Simulation summary

Within r2SCAN+U, 2H-copper(I) gallium oxide is found to have a calculated min. direct gap of 2.71 eV. In the lab, CuGaO2 (Pna21) shows an optical gap of 1.47 eV (at an unstated temperature, by diffuse reflectance, on a powder).
Within r2SCAN+rVV10, the trigonal CaI2(0001)/tetragonal BaS3(101) interface is found to have an ideal work of separation of 0.241 J m⁻², a shortest film–substrate distance of 2.87 Å and an interfacial dipole energy of 0.294 eV.
orthorhombic Cu3Sn(100) on a zinc-blende AlSb(110) substrate was studied in r2SCAN+rVV10 with HSE06 band edges (remark: this method failed a lab check: a barrier's change between two metals on one substrate), where its φ_Bn equals 0.872 eV and its φ_Bp equals 0.682 eV.
Within r2SCAN+rVV10, the P-AuBr(001)/orthorhombic PbZrO3(001) interface is found to have an ideal work of separation of 0.335 J m⁻², a shortest film–substrate distance of 3.02 Å and an interfacial dipole energy of -0.234 eV.